Simulation summary

| crystal | symmetry | case | experimental value | method | result |
|---|---|---|---|---|---|
| half-Heusler HfNiSi | - | temperature: 300 | - | r²SCAN | lattice thermal conductivity in its best direction at 300 K by the Boltzmann equation in r2SCAN 29.96 W/(m K); mean lattice thermal conductivity with one isotope of each element at 300 K by the Boltzmann equation in r2SCAN 30.42 W/(m K); share of the heat-carrying phonons' scattering that is by four-phonon collisions at 300 K by the Boltzmann equation in r2SCAN 3.5 %; free path beyond which half of the heat is carried at 300 K by the Boltzmann equation in r2SCAN 462.2 nm; lattice thermal conductivity along a at 300 K by the Boltzmann equation in r2SCAN 29.96 W/(m K); lattice thermal conductivity along b at 300 K by the Boltzmann equation in r2SCAN 29.96 W/(m K) |
| zircon-type YAsO4 | I41/amd | temperature: 300 | - | r²SCAN | lattice thermal conductivity in its best direction at 300 K by the Boltzmann equation in r2SCAN 17.99 W/(m K); mean lattice thermal conductivity with one isotope of each element at 300 K by the Boltzmann equation in r2SCAN 13.43 W/(m K); share of the heat-carrying phonons' scattering that is by four-phonon collisions at 300 K by the Boltzmann equation in r2SCAN 5.4 %; free path beyond which half of the heat is carried at 300 K by the Boltzmann equation in r2SCAN 35.6 nm; lattice thermal conductivity along a at 300 K by the Boltzmann equation in r2SCAN 11.12 W/(m K); lattice thermal conductivity along b at 300 K by the Boltzmann equation in r2SCAN 11.12 W/(m K) |
| CuBe2BS4 | I-42m | temperature: 300 | - | r²SCAN | lattice thermal conductivity in its best direction at 300 K by the Boltzmann equation in r2SCAN 22.55 W/(m K); mean lattice thermal conductivity with one isotope of each element at 300 K by the Boltzmann equation in r2SCAN 22.17 W/(m K); share of the heat-carrying phonons' scattering that is by four-phonon collisions at 300 K by the Boltzmann equation in r2SCAN 6.4 %; free path beyond which half of the heat is carried at 300 K by the Boltzmann equation in r2SCAN 187.0 nm; lattice thermal conductivity along a at 300 K by the Boltzmann equation in r2SCAN 21.33 W/(m K); lattice thermal conductivity along b at 300 K by the Boltzmann equation in r2SCAN 21.33 W/(m K) |
| Ca3La7Ce3N13 (calcium lanthanum cerium nitride) | Cm, No. 8 | - | - | r²SCAN | lattice thermal conductivity in its best direction at 300 K by the Boltzmann equation in r2SCAN 2.59 W/(m K) |
| Cu3Mg2SbO6 | R-3c, No. 167 | - | - | r²SCAN | lattice thermal conductivity in its best direction at 300 K by the Boltzmann equation in r2SCAN 17.67 W/(m K); rise in the lattice thermal conductivity in r2SCAN at 300 K with one isotope of each element 2.1 % |
| Ag2CdSiTe4 | I-42m, No. 121 | temperature: 300 | - | r2SCAN+rVV10 | lattice thermal conductivity in its best direction at 300 K by the Boltzmann equation in r2SCAN 0.84 W/(m K); mean lattice thermal conductivity with one isotope of each element at 300 K by the Boltzmann equation in r2SCAN 0.77 W/(m K); share of the heat-carrying phonons' scattering that is by four-phonon collisions at 300 K by the Boltzmann equation in r2SCAN 32.4 %; free path beyond which half of the heat is carried at 300 K by the Boltzmann equation in r2SCAN 16.7 nm; lattice thermal conductivity along a at 300 K by the Boltzmann equation in r2SCAN 0.84 W/(m K); lattice thermal conductivity along b at 300 K by the Boltzmann equation in r2SCAN 0.84 W/(m K) |
| IrBO3 | R-3c, No. 167 | temperature: 300 | - | r²SCAN | lattice thermal conductivity in its best direction at 300 K by the Boltzmann equation in r2SCAN 75.77 W/(m K); mean lattice thermal conductivity with one isotope of each element at 300 K by the Boltzmann equation in r2SCAN 74.57 W/(m K); share of the heat-carrying phonons' scattering that is by four-phonon collisions at 300 K by the Boltzmann equation in r2SCAN 3.0 %; free path beyond which half of the heat is carried at 300 K by the Boltzmann equation in r2SCAN 168.3 nm; lattice thermal conductivity along a at 300 K by the Boltzmann equation in r2SCAN 75.77 W/(m K); lattice thermal conductivity along b at 300 K by the Boltzmann equation in r2SCAN 75.77 W/(m K) |
| CdGa2GeAs4 | Pmn21 | - | - | r2SCAN+rVV10 | lattice thermal conductivity in its best direction at 300 K by the Boltzmann equation in r2SCAN 11.13 W/(m K) |
| PbInSeI | R3m, No. 160 | temperature: 300 | - | r2SCAN+rVV10 | lattice thermal conductivity in its best direction at 300 K by the Boltzmann equation in r2SCAN 0.62 W/(m K); mean lattice thermal conductivity with one isotope of each element at 300 K by the Boltzmann equation in r2SCAN 0.61 W/(m K); share of the heat-carrying phonons' scattering that is by four-phonon collisions at 300 K by the Boltzmann equation in r2SCAN 13.0 %; free path beyond which half of the heat is carried at 300 K by the Boltzmann equation in r2SCAN 5.9 nm; lattice thermal conductivity along a at 300 K by the Boltzmann equation in r2SCAN 0.62 W/(m K); lattice thermal conductivity along b at 300 K by the Boltzmann equation in r2SCAN 0.62 W/(m K) |
| SnTe | P213 | temperature: 300 | SnTe (Fm-3m): thermal conductivity 9.1 W/(m K) (300 K) | r²SCAN | lattice thermal conductivity in its best direction at 300 K by the Boltzmann equation in r2SCAN 0.42 W/(m K); mean lattice thermal conductivity with one isotope of each element at 300 K by the Boltzmann equation in r2SCAN 0.43 W/(m K); share of the heat-carrying phonons' scattering that is by four-phonon collisions at 300 K by the Boltzmann equation in r2SCAN 11.5 %; free path beyond which half of the heat is carried at 300 K by the Boltzmann equation in r2SCAN 21.4 nm; lattice thermal conductivity along a at 300 K by the Boltzmann equation in r2SCAN 0.42 W/(m K); lattice thermal conductivity along b at 300 K by the Boltzmann equation in r2SCAN 0.42 W/(m K) |
| RhIr3S6 (rhodium iridium sulfide) | P-1, No. 2 | temperature: 300 | - | r²SCAN | lattice thermal conductivity in its best direction at 300 K by the Boltzmann equation in r2SCAN 25.82 W/(m K); mean lattice thermal conductivity with one isotope of each element at 300 K by the Boltzmann equation in r2SCAN 22.72 W/(m K); share of the heat-carrying phonons' scattering that is by four-phonon collisions at 300 K by the Boltzmann equation in r2SCAN 2.3 %; free path beyond which half of the heat is carried at 300 K by the Boltzmann equation in r2SCAN 131.9 nm; lattice thermal conductivity along a at 300 K by the Boltzmann equation in r2SCAN 18.35 W/(m K); lattice thermal conductivity along b at 300 K by the Boltzmann equation in r2SCAN 25.81 W/(m K) |
| zinc-blende GaP | F-43m | temperature: 300 | thermal conductivity 75.2 W/(m K) (300 K) | r2SCAN+rVV10 | lattice thermal conductivity in its best direction at 300 K by the Boltzmann equation in r2SCAN 107.25 W/(m K); mean lattice thermal conductivity with one isotope of each element at 300 K by the Boltzmann equation in r2SCAN 119.78 W/(m K); share of the heat-carrying phonons' scattering that is by four-phonon collisions at 300 K by the Boltzmann equation in r2SCAN 16.0 %; free path beyond which half of the heat is carried at 300 K by the Boltzmann equation in r2SCAN 730.9 nm; lattice thermal conductivity along a at 300 K by the Boltzmann equation in r2SCAN 107.25 W/(m K); lattice thermal conductivity along b at 300 K by the Boltzmann equation in r2SCAN 107.25 W/(m K) |
| ScSbO4 | Pnc2 | - | - | r²SCAN | lattice thermal conductivity in its best direction at 300 K by the Boltzmann equation in r2SCAN 19.66 W/(m K); ratio of the lattice thermal conductivity to the linear expansion at 300 K in r2SCAN 4.43 MW/m |
| ordered Ga0.5Al0.5F3 | R-3, No. 148 | temperature: 300 | - | r²SCAN | lattice thermal conductivity in its best direction at 300 K by the Boltzmann equation in r2SCAN 15.38 W/(m K); mean lattice thermal conductivity with one isotope of each element at 300 K by the Boltzmann equation in r2SCAN 12.46 W/(m K); share of the heat-carrying phonons' scattering that is by four-phonon collisions at 300 K by the Boltzmann equation in r2SCAN 6.5 %; free path beyond which half of the heat is carried at 300 K by the Boltzmann equation in r2SCAN 24.5 nm; lattice thermal conductivity along a at 300 K by the Boltzmann equation in r2SCAN 10.96 W/(m K); lattice thermal conductivity along b at 300 K by the Boltzmann equation in r2SCAN 10.96 W/(m K) |
| Cs4Zn2PbSn | Pmmn | temperature: 300 | - | r²SCAN | lattice thermal conductivity in its best direction at 300 K by the Boltzmann equation in r2SCAN 0.45 W/(m K); mean lattice thermal conductivity with one isotope of each element at 300 K by the Boltzmann equation in r2SCAN 0.40 W/(m K); share of the heat-carrying phonons' scattering that is by four-phonon collisions at 300 K by the Boltzmann equation in r2SCAN 17.0 %; free path beyond which half of the heat is carried at 300 K by the Boltzmann equation in r2SCAN 6.9 nm; lattice thermal conductivity along a at 300 K by the Boltzmann equation in r2SCAN 0.41 W/(m K); lattice thermal conductivity along b at 300 K by the Boltzmann equation in r2SCAN 0.45 W/(m K) |
| Mg2ZnO3 (magnesium zinc oxide) | Immm, No. 71 | temperature: 300 | - | r²SCAN | lattice thermal conductivity in its best direction at 300 K by the Boltzmann equation in r2SCAN 20.08 W/(m K); mean lattice thermal conductivity with one isotope of each element at 300 K by the Boltzmann equation in r2SCAN 17.72 W/(m K); share of the heat-carrying phonons' scattering that is by four-phonon collisions at 300 K by the Boltzmann equation in r2SCAN 11.3 %; free path beyond which half of the heat is carried at 300 K by the Boltzmann equation in r2SCAN 210.1 nm; lattice thermal conductivity along a at 300 K by the Boltzmann equation in r2SCAN 20.08 W/(m K); lattice thermal conductivity along b at 300 K by the Boltzmann equation in r2SCAN 16.44 W/(m K) |
| AlSi2ON3 | P63/m, No. 176 | temperature: 300, grain: 20 | - | r²SCAN | lattice thermal conductivity in its best direction at 300 K by the Boltzmann equation in r2SCAN 144.62 W/(m K); mean lattice thermal conductivity with one isotope of each element at 300 K by the Boltzmann equation in r2SCAN 65.66 W/(m K); share of the heat-carrying phonons' scattering that is by four-phonon collisions at 300 K by the Boltzmann equation in r2SCAN 2.8 %; free path beyond which half of the heat is carried at 300 K by the Boltzmann equation in r2SCAN 85.1 nm; lattice thermal conductivity along a at 300 K by the Boltzmann equation in r2SCAN 24.59 W/(m K); lattice thermal conductivity along b at 300 K by the Boltzmann equation in r2SCAN 24.59 W/(m K) |
| chalcopyrite BeSiAs2 | - | - | - | r²SCAN | lattice thermal conductivity in its best direction at 300 K by the Boltzmann equation in r2SCAN 124.72 W/(m K) |
| Ag2BeGeTe4 | I-4, No. 82 | temperature: 300 | - | r2SCAN+rVV10 | lattice thermal conductivity in its best direction at 300 K by the Boltzmann equation in r2SCAN 1.64 W/(m K); mean lattice thermal conductivity with one isotope of each element at 300 K by the Boltzmann equation in r2SCAN 1.55 W/(m K); share of the heat-carrying phonons' scattering that is by four-phonon collisions at 300 K by the Boltzmann equation in r2SCAN 24.9 %; free path beyond which half of the heat is carried at 300 K by the Boltzmann equation in r2SCAN 38.5 nm; lattice thermal conductivity along a at 300 K by the Boltzmann equation in r2SCAN 1.64 W/(m K); lattice thermal conductivity along b at 300 K by the Boltzmann equation in r2SCAN 1.64 W/(m K) |
| marcasite-type OsSb2 | - | - | - | r²SCAN | lattice thermal conductivity in its best direction at 300 K by the Boltzmann equation in r2SCAN 26.89 W/(m K) |
| ordered Ge0.25Si0.75C | I-42m, No. 121 | temperature: 300, grain: 20 | - | r²SCAN | lattice thermal conductivity in its best direction at 300 K by the Boltzmann equation in r2SCAN 184.48 W/(m K); mean lattice thermal conductivity with one isotope of each element at 300 K by the Boltzmann equation in r2SCAN 226.04 W/(m K); share of the heat-carrying phonons' scattering that is by four-phonon collisions at 300 K by the Boltzmann equation in r2SCAN 1.0 %; free path beyond which half of the heat is carried at 300 K by the Boltzmann equation in r2SCAN 684.0 nm; lattice thermal conductivity along a at 300 K by the Boltzmann equation in r2SCAN 184.48 W/(m K); lattice thermal conductivity along b at 300 K by the Boltzmann equation in r2SCAN 184.48 W/(m K) |
| MgIn2GeN4 | I-4 | temperature: 300, grain: 20 | - | r2SCAN+rVV10 | lattice thermal conductivity in its best direction at 300 K by the Boltzmann equation in r2SCAN 46.91 W/(m K); mean lattice thermal conductivity with one isotope of each element at 300 K by the Boltzmann equation in r2SCAN 46.78 W/(m K); share of the heat-carrying phonons' scattering that is by four-phonon collisions at 300 K by the Boltzmann equation in r2SCAN 3.3 %; free path beyond which half of the heat is carried at 300 K by the Boltzmann equation in r2SCAN 305.4 nm; lattice thermal conductivity along a at 300 K by the Boltzmann equation in r2SCAN 46.91 W/(m K); lattice thermal conductivity along b at 300 K by the Boltzmann equation in r2SCAN 46.91 W/(m K) |
| PtS2 | Fd-3m | temperature: 300 | PtS2 (P-3m1): thermal conductivity 85.6 W/(m K) (film, 4 nm, in the basal plane, 295 K, optothermal Raman) | r²SCAN | lattice thermal conductivity in its best direction at 300 K by the Boltzmann equation in r2SCAN 41.52 W/(m K); mean lattice thermal conductivity with one isotope of each element at 300 K by the Boltzmann equation in r2SCAN 42.34 W/(m K); share of the heat-carrying phonons' scattering that is by four-phonon collisions at 300 K by the Boltzmann equation in r2SCAN 4.3 %; free path beyond which half of the heat is carried at 300 K by the Boltzmann equation in r2SCAN 358.7 nm; lattice thermal conductivity along a at 300 K by the Boltzmann equation in r2SCAN 41.52 W/(m K); lattice thermal conductivity along b at 300 K by the Boltzmann equation in r2SCAN 41.52 W/(m K) |
| Ac2O3 (actinium oxide) | C2/m, No. 12 | temperature: 300 | - | r²SCAN | lattice thermal conductivity in its best direction at 300 K by the Boltzmann equation in r2SCAN 2.31 W/(m K); mean lattice thermal conductivity with one isotope of each element at 300 K by the Boltzmann equation in r2SCAN 1.70 W/(m K); share of the heat-carrying phonons' scattering that is by four-phonon collisions at 300 K by the Boltzmann equation in r2SCAN 23.7 %; free path beyond which half of the heat is carried at 300 K by the Boltzmann equation in r2SCAN 5.1 nm; lattice thermal conductivity along a at 300 K by the Boltzmann equation in r2SCAN 1.27 W/(m K); lattice thermal conductivity along b at 300 K by the Boltzmann equation in r2SCAN 2.31 W/(m K) |
| BaSi4O9 | P-6c2 | temperature: 300 | - | r²SCAN | lattice thermal conductivity in its best direction at 300 K by the Boltzmann equation in r2SCAN 8.46 W/(m K); mean lattice thermal conductivity with one isotope of each element at 300 K by the Boltzmann equation in r2SCAN 5.15 W/(m K); share of the heat-carrying phonons' scattering that is by four-phonon collisions at 300 K by the Boltzmann equation in r2SCAN 9.5 %; free path beyond which half of the heat is carried at 300 K by the Boltzmann equation in r2SCAN 7.5 nm; lattice thermal conductivity along a at 300 K by the Boltzmann equation in r2SCAN 3.35 W/(m K); lattice thermal conductivity along b at 300 K by the Boltzmann equation in r2SCAN 3.35 W/(m K) |
| HgIn2Te4 (mercury indium telluride) | R3, No. 146 | temperature: 300 | - | r2SCAN+rVV10 | lattice thermal conductivity in its best direction at 300 K by the Boltzmann equation in r2SCAN 0.89 W/(m K); mean lattice thermal conductivity with one isotope of each element at 300 K by the Boltzmann equation in r2SCAN 0.83 W/(m K); share of the heat-carrying phonons' scattering that is by four-phonon collisions at 300 K by the Boltzmann equation in r2SCAN 14.9 %; free path beyond which half of the heat is carried at 300 K by the Boltzmann equation in r2SCAN 69.9 nm; lattice thermal conductivity along a at 300 K by the Boltzmann equation in r2SCAN 0.81 W/(m K); lattice thermal conductivity along b at 300 K by the Boltzmann equation in r2SCAN 0.81 W/(m K) |
| BeGaBO4 | I-4, No. 82 | - | - | r²SCAN | lattice thermal conductivity in its best direction at 300 K by the Boltzmann equation in r2SCAN 72.80 W/(m K); ratio of the lattice thermal conductivity to the linear expansion at 300 K in r2SCAN 16.47 MW/m |
| K-Zn-Bi compound K4ZnBi2 | R-3m, No. 166 | temperature: 300 | - | r2SCAN+rVV10 | lattice thermal conductivity in its best direction at 300 K by the Boltzmann equation in r2SCAN 0.83 W/(m K); mean lattice thermal conductivity with one isotope of each element at 300 K by the Boltzmann equation in r2SCAN 0.81 W/(m K); share of the heat-carrying phonons' scattering that is by four-phonon collisions at 300 K by the Boltzmann equation in r2SCAN 13.4 %; free path beyond which half of the heat is carried at 300 K by the Boltzmann equation in r2SCAN 15.1 nm; lattice thermal conductivity along a at 300 K by the Boltzmann equation in r2SCAN 0.83 W/(m K); lattice thermal conductivity along b at 300 K by the Boltzmann equation in r2SCAN 0.83 W/(m K) |
| Bi2OSe2 | P4/nmm, No. 129 | temperature: 300 | - | r2SCAN+rVV10 | lattice thermal conductivity in its best direction at 300 K by the Boltzmann equation in r2SCAN 2.48 W/(m K); mean lattice thermal conductivity with one isotope of each element at 300 K by the Boltzmann equation in r2SCAN 1.77 W/(m K); share of the heat-carrying phonons' scattering that is by four-phonon collisions at 300 K by the Boltzmann equation in r2SCAN 14.5 %; free path beyond which half of the heat is carried at 300 K by the Boltzmann equation in r2SCAN 5.1 nm |
| Cs4Hg3Zn3Ge2Se12 | C2/c, No. 15 | temperature: 300 | - | r²SCAN | lattice thermal conductivity in its best direction at 300 K by the Boltzmann equation in r2SCAN 0.38 W/(m K); mean lattice thermal conductivity with one isotope of each element at 300 K by the Boltzmann equation in r2SCAN 0.34 W/(m K); share of the heat-carrying phonons' scattering that is by four-phonon collisions at 300 K by the Boltzmann equation in r2SCAN 21.4 %; free path beyond which half of the heat is carried at 300 K by the Boltzmann equation in r2SCAN 28.7 nm; lattice thermal conductivity along a at 300 K by the Boltzmann equation in r2SCAN 0.38 W/(m K); lattice thermal conductivity along b at 300 K by the Boltzmann equation in r2SCAN 0.37 W/(m K) |
| Li2Zn2InGaP4 | Pmm2, No. 25 | temperature: 300 | - | r²SCAN | lattice thermal conductivity in its best direction at 300 K by the Boltzmann equation in r2SCAN 12.07 W/(m K); mean lattice thermal conductivity with one isotope of each element at 300 K by the Boltzmann equation in r2SCAN 10.81 W/(m K); share of the heat-carrying phonons' scattering that is by four-phonon collisions at 300 K by the Boltzmann equation in r2SCAN 7.2 %; free path beyond which half of the heat is carried at 300 K by the Boltzmann equation in r2SCAN 163.3 nm; lattice thermal conductivity along a at 300 K by the Boltzmann equation in r2SCAN 11.50 W/(m K); lattice thermal conductivity along b at 300 K by the Boltzmann equation in r2SCAN 12.07 W/(m K) |
| MgZn3S4 | P-43m | temperature: 300 | - | r²SCAN | lattice thermal conductivity in its best direction at 300 K by the Boltzmann equation in r2SCAN 18.67 W/(m K); mean lattice thermal conductivity with one isotope of each element at 300 K by the Boltzmann equation in r2SCAN 19.37 W/(m K); share of the heat-carrying phonons' scattering that is by four-phonon collisions at 300 K by the Boltzmann equation in r2SCAN 11.2 %; free path beyond which half of the heat is carried at 300 K by the Boltzmann equation in r2SCAN 266.6 nm; lattice thermal conductivity along a at 300 K by the Boltzmann equation in r2SCAN 18.67 W/(m K); lattice thermal conductivity along b at 300 K by the Boltzmann equation in r2SCAN 18.67 W/(m K) |